Formula; Symmetry; System; Functional; Remark; Result; experiment
AgNi8In3; R3m; -; r²SCAN; -; mean atomic volume 13.3 Å³ per atom; -
V11Fe; Immm, orthorhombic; -; r2SCAN+rVV10; -; electronic density of states near the Fermi level (within about 0.4 eV) 1.313 states/eV per atom; -
Cl; Fmmm, orthorhombic; -; rev-vdW-DF2; -; mean atomic volume 28.3 Å³ per atom; Cl (Cmce): volume = 28.86 Å³/atom (113 K, diffraction)
γ-GaSe; R3m; -; rev-vdW-DF2; -; calculated direct band gap 0.653 eV; band gap = 2.0 eV
ordered Al2Se2Te0.5S0.5; Pmm2, orthorhombic; -; M05-2X; -; calculated direct band gap 5.713 eV; -
IrRh2Fe3Pd2; Fmmm, orthorhombic; -; MACE-MPA-0 (machine-learned potential); -; mean atomic volume 14.1 Å³ per atom; -
MnCr4Ir4; Imm2, orthorhombic; -; MACE-MPA-0 (machine-learned potential); not the ground state; softest optical mode frequency at q = 0 (negative if unstable) 74.24 cm^-1; -
MgCdZnSe3; P63mc, hexagonal; -; MACE-MPA-0 (machine-learned potential); -; "Voigt–Reuss–Hill shear modulus 17.55 GPa; VRH Young's modulus 46.67 GPa; elastic modulus C11 69.93 GPa; elastic modulus C12 36.77 GPa; elastic modulus C13 28.12 GPa; elastic modulus C33 85.03 GPa"; -
TaPd; R-3m; -; LDA+SOC; -; bulk modulus 229 GPa; -
Ti3Mo2Cu; P4/mmm, tetragonal; -; EAM (force field); -; softest optical mode frequency at q = 0 (negative if unstable) 116.6 cm^-1; -
zircon-type HfSiO4; -; +1% isotropic strain within the (001) plane; r2SCAN-L; -; "energy difference ΔE with respect to the unstrained lattice 2.342 meV per atom; mean in-plane stress (negative in compression) 3.992 GPa"; -
rock-salt TaC; -; -; PBEsol; -; mean atomic volume 10.9 Å³ per atom; volume = 11.04 Å³/atom (diffraction)
Pd7Cd; Fm-3m; -1.2% biaxial strain in the (110) plane; GFN1-xTB (tight binding); -; "energy difference ΔE with respect to the unstrained lattice 1.104 meV per atom; mean in-plane stress (negative in compression) -1.345 GPa"; -
PbCd4Se5; I-4, tetragonal; -; r²SCAN; -; "Voigt–Reuss–Hill shear modulus 8.03 GPa; VRH Young's modulus 22.79 GPa; elastic modulus C11 56.05 GPa; elastic modulus C12 41.76 GPa; elastic modulus C13 43.19 GPa"; -
TaNiGe; P4/nmm, tetragonal; -; r2SCAN+rVV10; -; electronic density of states near the Fermi level (within about 0.2 eV) 0.755 states/eV per atom; -
GaCoF6; R-3; -; TM; -; net magnetic moment μ 0.50 μB per atom; -